First-principles data

GGA-PBEsol gives Rh4VMg3 in R-3m a volume of 14.2 Å³/atom. GGA-PBEsol gives AgCu3 in I4/mmm a volume of 12.7 Å³/atom. HSE06+D3(BJ) gives Mo3TaSe7Te in P3m1 (pressure: 4.5 GPa) a volume of 18.6 Å³/atom. MS1 gives A-La2O3 a volume of 16.4 Å³/atom. As measured, La2O3 (Ia-3) has a volume of 18.62 Å³/atom (diffraction).